Simulation summary

Formula & Symmetry & Functional & Volume [Å³/atom] & experimental value \\
\hline
La3O12Rh4Sr & Pm & r2SCAN & 12.4 & - \\
AuSbS2 & R-3m & r2SCAN+rVV10 & 26.2 & - \\
C5H8O3S2 & P21/c & r2SCAN+rVV10 & 10.7 & volume 11.37 Å³/atom (150 K, diffraction) \\
SrZnGa2 & Pnma & r2SCAN & 22.3 & - \\
N3S2SeY6 & C2/m & r2SCAN & 18.1 & - \\
In4LaMg3 & P4/mmm & r2SCAN & 24.8 & - \\
Ac2At2Pb & R-3m & r2SCAN+rVV10 & 45.9 & - \\
CuGaPt2 & I4/mmm & r2SCAN & 13.9 & - \\
MnAmI6 & C2/m & r2SCAN+U+rVV10 & 39.9 & - \\
AuNiPd14 & Amm2 & r2SCAN & 14.9 & - \\
CrS6Ta3 & P6322 & r2SCAN & 17.6 & - \\
In3Pt2ScTi2 & Amm2 & r2SCAN & 18.8 & - \\
VSbO2 & C2/m & r2SCAN+U & 13.8 & - \\
AsCl6CsSr & P312 & r2SCAN+rVV10 & 35.5 & - \\
La2MgNi16 & R3m & r2SCAN & 13.0 & - \\
Ge2Ni2U & I4/mmm & r2SCAN & 16.1 & volume 15.96 Å³/atom (diffraction) \\
O7P2Sn & Pa-3 & r2SCAN & 14.2 & volume 14.04 Å³/atom (diffraction) \\
AlGa2LaPt & Imm2 & r2SCAN & 20.0 & - \\
LaRb3S6U2 & C2/m & r2SCAN+rVV10 & 29.2 & - \\
AuBaTe3Y & Pnma & r2SCAN+rVV10 & 31.7 & - \\
Nb2O13Te4 & P-1 & r2SCAN & 14.7 & volume 14.45 Å³/atom (diffraction) \\
Ac2InO6Tb & P21/c & r2SCAN & 15.5 & - \\
Ba4BiTe2 & I41/amd & r2SCAN+rVV10 & 46.1 & - \\
Sc2Mg3Ni2 & Cmmm & r2SCAN & 19.1 & - \\
BaH6Si & R-3m & r2SCAN & 11.2 & - \\
Cs4HBrCl2 & P2/m & r2SCAN+rVV10 & 41.3 & - \\
BrF2Nd & R-3m & r2SCAN+rVV10 & 19.0 & - \\
AgAl4Ca & C2/m & r2SCAN & 20.1 & - \\
D019 MoRh3 & - & r2SCAN & 14.0 & volume 14.02 Å³/atom (diffraction) \\
Y3ZrCu4 & P4/mmm & r2SCAN & 19.9 & - \\
In2Sc5Si & I4/mcm & r2SCAN & 21.8 & - \\
Cu3Zn2Zr & P63/mmc & r2SCAN & 14.2 & - \\